crystal & space group & system & functional & remark & result & lab value \\
\hline
Sr3HfAl2O9 & No. 164 & - & BEEF-vdW & - & density of electronic states g(E) within roughly 0.4 eV on either side of the Fermi level 0.573 states/eV per atom & - \\
D011 NiAl3 & - & Fe_{Al} center (3-fold site), dopant: Fe, 8.33% & LDA & - & density of electronic states g(E) within roughly 0.4 eV on either side of the Fermi level 0.299 states/eV per atom & - \\
D022 VAl3 & I4/mmm & - & HSE06 & doubtful: the average over energy may be far from the value at the Fermi level itself, and can even change the other way & density of electronic states g(E) within roughly 0.4 eV on either side of the Fermi level 0.185 states/eV per atom & - \\
Hf5Ge3 & No. 193 & - & vdW-DF & - & density of electronic states g(E) within roughly 0.4 eV on either side of the Fermi level 0.496 states/eV per atom & - \\
Sc2Ag3 & No. 139 & neutral Sc_{Ag} center (next to 6 Ag and 8 Sc), periodic cell with 25 atoms & LDA & - & density of electronic states g(E) within roughly 0.4 eV on either side of the Fermi level 0.868 states/eV per atom & - \\
TaPtTe5 & No. 11 & neutral V_{Te} center (2-fold site), periodic cell with 28 atoms & r2SCAN & - & density of electronic states g(E) within roughly 0.4 eV on either side of the Fermi level 0.325 states/eV per atom & - \\
spinel Mg2VO4 & - & Cl_{O} center, dopant: Cl, 6.25% & LDA & - & density of electronic states g(E) within roughly 0.4 eV on either side of the Fermi level 0.380 states/eV per atom; DOS spin polarization near EF 97.82 %; net spin magnetisation per cell 5 Bohr magnetons; maximum spin magnetic moment on a single atom 1.628 Bohr magnetons & - \\
NbV3Cu8 & No. 12 & - & PBEsol & doubtful: it relaxed to a cell whose proportions differ from the given one's by over 8% & density of electronic states g(E) within roughly 0.4 eV on either side of the Fermi level 0.785 states/eV per atom; enthalpy of mixing ΔH_mix from the Immm end members NbCu2 and VCu2 0.863 meV per atom & - \\
TiVAl2 & No. 123 & - & TM & - & density of electronic states g(E) within roughly 0.4 eV on either side of the Fermi level 0.761 states/eV per atom & - \\
Sc5P4O & No. 79 & Ta_{Sc} center (13-fold site), dopant: Ta, 20% & LDA & - & density of electronic states g(E) within roughly 0.4 eV on either side of the Fermi level 0.470 states/eV per atom & - \\
AlB2-type MnB2 & - & - & HSE06 & - & density of electronic states g(E) within roughly 0.4 eV on either side of the Fermi level 0.078 states/eV per atom; maximum spin magnetic moment on a single atom 3.616 Bohr magnetons & ordered moment = 2.6 μB (powder, for Mn, neutron diffraction) \\
La2Cu4AlSn3 & No. 21 & Ga_{Sn} center (4-fold site), 1/9 substitution & optB88-vdW & - & density of electronic states g(E) within roughly 0.4 eV on either side of the Fermi level 0.423 states/eV per atom & - \\
ScAgCuIn & No. 216 & - & optB88-vdW & - & density of electronic states g(E) within roughly 0.4 eV on either side of the Fermi level 0.395 states/eV per atom & - \\
TaNb4Si3 & C2/c & Ge substituting for Si (next to 8 Nb and 2 Si), 1 in 12 & PBEsol & - & density of electronic states g(E) within roughly 0.4 eV on either side of the Fermi level 0.550 states/eV per atom & - \\
TiNbO4 & No. 8 & - & HSE06 & doubtful: the result may have an error that comes from the set-up or the analysis & density of electronic states g(E) within roughly 0.4 eV on either side of the Fermi level 0.262 states/eV per atom & - \\
Hf3Ta2S5Se5 & No. 156 & neutral V_{Ta} center (site 1 of 2), periodic cell with 45 atoms & OFR2 & - & density of electronic states g(E) within roughly 0.4 eV on either side of the Fermi level 0.241 states/eV per atom & - \\
Nb6Cr2Sn & No. 44 & - & PBEsol & - & density of electronic states g(E) within roughly 0.4 eV on either side of the Fermi level 1.038 states/eV per atom; enthalpy of mixing ΔH_mix from the I4/mmm end members Nb8Sn and Cr8Sn 28.09 meV per atom & - \\
Sc4Ir7Ge6 & No. 229 & La_{Sc} center, 1/8 substitution & r2SCAN+SOC & - & density of electronic states g(E) within roughly 0.4 eV on either side of the Fermi level 0.386 states/eV per atom & - \\
Y2Pd2Ga & No. 127 & neutral Pd_{Ga} center, periodic cell with 30 atoms & PBEsol & - & density of electronic states g(E) within roughly 0.4 eV on either side of the Fermi level 0.578 states/eV per atom & - \\
RhPtNiAl3 & No. 99 & - & r2SCAN & - & density of electronic states g(E) within roughly 0.4 eV on either side of the Fermi level 0.373 states/eV per atom & - \\
CuGaSn2O6 & No. 146 & neutral Cu_{Ga} center, periodic cell with 40 atoms & TM & doubtful: a missing or small moment may come from starting with too little spin, or none & density of electronic states g(E) within roughly 0.4 eV on either side of the Fermi level 0.684 states/eV per atom & - \\
Zr4PtAg & P4/mmm & neutral Pt-on-Ag antisite, 24-atom cell & HSE06 & - & density of electronic states g(E) within roughly 0.4 eV on either side of the Fermi level 0.492 states/eV per atom & - \\
LaNi4Cu & No. 216 & Co_{Cu} center, 1/4 substitution & rMS-RPBEl & - & density of electronic states g(E) within roughly 0.4 eV on either side of the Fermi level 0.952 states/eV per atom; DOS spin polarization near EF -32.23 %; net spin magnetisation per cell 7.15 Bohr magnetons; maximum spin magnetic moment on a single atom 1.917 Bohr magnetons & - \\
Ta3WSTe7 & No. 8 & - & LDA & doubtful: the cell's symmetry or starting geometry may have kept it from a lower structure & density of electronic states g(E) within roughly 0.4 eV on either side of the Fermi level 0.619 states/eV per atom & - \\